Computed values

Task: estimate the PBE result for CuAl (space group P-6m2) (-2.25% strain along [0001], no Poisson relaxation) (remark: without LO-TO splitting).
Answer: top zone-centre optical mode 325 cm⁻¹

Q: What does r2SCAN give for WSi2 (space group P6/mmm)?
A: The near-Fermi-level density of states (DOS, window half-width ≈ 0.2 eV) is 0.398 states/eV per atom, the mean Fermi speed is 8.321 10⁵ m/s and the ΔE (vs. P6222 phase) is 666.9 meV atom⁻¹.

Task: estimate the AM05 result for 2H-AlN.
Answer: mean atomic volume 10.5 Å3/atom
Experiment gives AlN (P63mc) a volume of 10.43 Å³/atom (diffraction).

Q: What does Stillinger-Weber (force field) give for ordered CdS0.75Te0.25 (space group Amm2) ((010) in-plane biaxial strain of +3%)?
A: The mean atomic volume is 28.1 Å3/atom.

Q: What does PBEsol give for Ga3AlN4 (space group P3m1) (-2.4% biaxial strain in the (10-10) plane)?
A: The theoretical min. direct gap is 2.445 eV.
Experimentally, Ga3AlN4 (alloy, P63mc) has a band gap of 3.95 eV (film, 106 nm, 300 K, spectroscopic ellipsometry).

Q: What does r2SCAN give for Ag6ZnSn (space group Pmm2) (P = 2.5 GPa)?
A: The longest Ag bond length in the first coordination shell is 3.038 Å and the change in cell volume is -2.429 %.

Task: estimate the PET-OMAD-S (machine-learned potential) result for Sr2Ca2As2O (space group Cmm2) ((100) in-plane biaxial strain of -1%).
Answer: total energy per atom referenced to zero strain 1.762 meV atom⁻¹ and mean biaxial stress (tension positive) -1.172 GPa

Task: estimate the SevenNet-l3i5 (machine-learned potential) result for ordered Ge0.75Sn0.25 (space group R3m) (+1.5% uniaxial deformation along [11-20]).
Answer: total energy per atom referenced to zero strain 0.945 meV atom⁻¹ and uniaxial stress (+ tensile, − compressive) 0.757 GPa

Task: estimate the LDA result for ordered In0.75Al0.25P0.75As0.25 (space group P3m1) (+1.5% uniaxial deformation along [0001]).
Answer: theoretical min. direct gap 0.261 eV

Task: estimate the r2SCAN result for zinc-blende AlP (space group F-43m).
Answer: theoretical bandgap 1.92 eV
Experiment gives it a band gap of 2.5 eV (0 K).

Task: estimate the PBE result for Sr2ScTaO6 (space group P4/mmm) (remark: doubtful: it includes the strain energy of another functional's geometry).
Answer: formation energy -3.14 eV atom⁻¹

Task: estimate the PET-OMat-S (machine-learned potential) result for a 2D sheet of CoPS4.
Answer: formation energy -0.29 eV atom⁻¹

Task: estimate the MACE-MPA-0 (machine-learned potential) result for Sr2BiNbTe6 (space group P-3m1).
Answer: mean atomic volume 37.3 Å3/atom

Q: What does PBE give for Ni20Sn3C6 (space group Fm-3m)?
A: The net magnetic moment μ is 0.00 μB/atom.

Task: estimate the GW (G0W0 from PBE) result for ordered Ge0.625Si0.375 (space group P3m1).
Answer: theoretical bandgap 0.81 eV

Q: What does PBEsol give for InGaSb2 (space group Cm) (R3m order)?
A: The energy per atom referenced to the P1 atomic arrangement is 8.739 meV atom⁻¹.

Q: What does PET-OMAD-S (machine-learned potential) give for Pt6GaSb (space group P4/mmm)?
A: The K0 is 206 GPa.

Task: estimate the PBE result for SbIn (space group Pm-3m) (same cell size and shape as RhIn).
Answer: Drude ħω_p (rms average over x, y and z) 14.21 eV and bulk resistivity × MFP, directional mean 4.447 10⁻¹⁶ Ω m²

Task: estimate the PET-MAD-S 1.6 (machine-learned potential) result for PbGe2SnTe5 (space group P3m1) (P3m1-type order, 30% pairs of dissimilar atoms) (remark: doubtful: it includes the strain energy of another functional's geometry).
Answer: formation energy -0.17 eV atom⁻¹

Q: What does GLLB-SC give for cubic SrTiO3 (space group Pm-3m)?
A: The theoretical min. direct gap is 4.234 eV.
Experimentally, SrTiO3 (Pm-3m) has a smallest direct gap of 3.75 eV (cubic perovskite).

Task: estimate the PBE result for Cu2ZnSnS4 (space group I-42m) (+1.5% uniaxial strain along [001]).
Answer: ⟨ε⊥⟩ -0.556 %

Q: What does vdW-DF-cx give for MnS (space group Cmc21) (+1% uniaxial deformation along [001])?
A: The net magnetic moment μ is 0.00 μB/atom.

Q: What does PBE+D3(BJ) give for ordered ReW0.5Mo0.5Te4 (space group Pm)?
A: The lattice parameter along the a axis is 6.290 Å, the cell parameter along the b axis is 3.409 Å, the c is 13.64 Å, the mass density is 9.537 g/cm³, the average nearest-neighbor distance ⟨dNN⟩ is 2.692 Å and the β (conventional cell) is 95.34 degrees.

Task: estimate the r2SCAN+rVV10 result for SbTaCl8 (space group P2).
Answer: harmonic mean of the directional hole effective masses 1.822 m_0